Calculated properties

| Compound | Symmetry | System | expt. | Functional | Remark | Result |
|---|---|---|---|---|---|---|
| L12 trinickel aluminide | - | +2.4% biaxial strain parallel to (110) | unstrained Ni3Al (cubic Cu3Au type (L1_2), Pm-3m): ordered moment = 0.075 μB (for Ni, magnetisation) | WC | doubtful: the smearing may have much effect on the result | spin polarization near E_F -36.48 %; maximum local spin moment 0.243 Bohr magnetons |
| AlGa₃S₂Se₄ | Cm | - | - | PBEsol+D3(BJ) | doubtful: it includes the strain energy of another functional's geometry | Ga₂SSe₂–Al₂SSe₂ mixing energy (I41md endmembers as reference) 1.852 meV per atom |
| Ca₂Ge₂RhRu | P4̄m2 | - | - | revTPSS | - | electronic density of states near the Fermi level (within about 0.2 eV) 0.499 states/eV per atom |
| AgHfSc | P2₁/m | - | - | DFT (r2SCAN) | - | electronic density of states near the Fermi level (within about 0.4 eV) 0.811 states/eV per atom |
| FrNiH | Cmcm | - | - | optB88-vdW | - | formation energy 0.03 eV per atom |
| Al₂GaN₄Sc | Cm | -2% axial strain in the [001] direction | - | AM05 | - | theoretical smallest valence-to-conduction band gap at the same k-point 3.455 eV |
| Mo₂Si₆Ta | C222 | - | - | DFT (LDA) | - | theoretical band-gap energy 0.00 eV |
| orthorhombic lanthanum scandate | - | +0.8% biaxial strain parallel to (001) | unstrained LaScO3 (Pnma): band gap = 6.0 eV (onset of optical conductivity) | evGW0@PBEsol | - | theoretical smallest valence-to-conduction band gap at the same k-point 7.190 eV |
| Al₃BW₈ | P422 | - | - | DFT (PBEsol) | without LO-TO splitting | highest optical phonon frequency at Γ 575 cm-1 |
| Ba2Bi2O2S3 | C2/m | -0.75% biaxial strain in the (100) plane | - | hybrid DFT (HSE06) | - | theoretical band-gap energy 2.29 eV |
| N₂OTaY | Pmc2₁ | - | N2OTaY (alloy, Pnma): band gap = 2.1 eV (diffuse reflectance) | MS-B86bl | - | theoretical smallest valence-to-conduction band gap at the same k-point 2.183 eV |
| MgPb₃S₃Se | R3m | - | - | DFT (PBEsol) | - | bulk modulus 62 GPa |
| Ga₂S₂Te₂Zn | C2 | - | - | DFT (LDA) | - | formation energy -0.57 eV per atom |
| La₃Sb₄Sc₄Y | I4mm | [001]–[100] shear strain: +3.6% | - | HISS | - | electronic density of states near the Fermi level (within about 0.4 eV) 0.617 states/eV per atom; strain energy per atom 4.413 meV per atom; shear stress component 1.423 GPa |
| Al₈CoNb₂ | P4/mmm | - | - | DFT (r2SCAN) | - | formation energy -0.36 eV per atom |
| Cl₅Rb₂STa | I4mm | - | - | TPSS | - | theoretical smallest valence-to-conduction band gap at the same k-point 2.378 eV |
| SnSi2 | I41/amd | -2.25% biaxial strain in the (001) plane, other dimensions held | - | DFT (r2SCAN) | - | average nearest-neighbor distance 2.426 angstrom; minimum first-shell distance around Si 2.368 angstrom; distance from silicon to the furthest atom in its first coordination sphere 2.542 angstrom |
| Mo2WAl | P4/mmm | - | - | DFT (LDA) | - | volume 14.9 Å³/atom |
| ordered Cs₀.₇₅K₀.₂₅Au | Pm3̄m | cell parameters taken from Cs₃RbAu₄ | - | hybrid DFT (HSE06) | - | theoretical smallest valence-to-conduction band gap at the same k-point 2.158 eV |
| AcAg₂BSSe₃ | P1 | - | - | DFT (r2SCAN) | - | volume 22.3 Å³/atom |
| AlAsBN | R3m | - | - | PBEsol on HSE06 bands + spin-orbit coupling | doubtful | one-third of the trace of the hole mobility tensor at 300 K 303.1 cm²/(V s); mobility of holes parallel to the basal plane at T = 300 K 437.8 cm²/(V s); out-of-plane (c-axis) hole mobility at 300 K 33.64 cm²/(V s); 300 K average hole mobility in the plane of the applied strain 235.7 cm²/(V s); μ_p normal to the strained plane at 300 K 437.8 cm²/(V s) |
| Sr2LaAl9 | R-3m | - | - | HSE12+SOC | - | electronic density of states near the Fermi level (within about 0.4 eV) 0.359 states/eV per atom |
| ceria (CeO2) | Fm-3m | +1.5% biaxial strain in the (111) plane, other dimensions held | - | hybrid DFT (HSE06) | - | lowest optical phonon frequency at Γ (imaginary shown as negative) 241.8 cm-1 |
| Hg₂Se₃TeZn₂ | Cm | - | - | Stillinger-Weber (force field) | - | lowest optical phonon frequency at Γ (imaginary shown as negative) 54.24 cm-1 |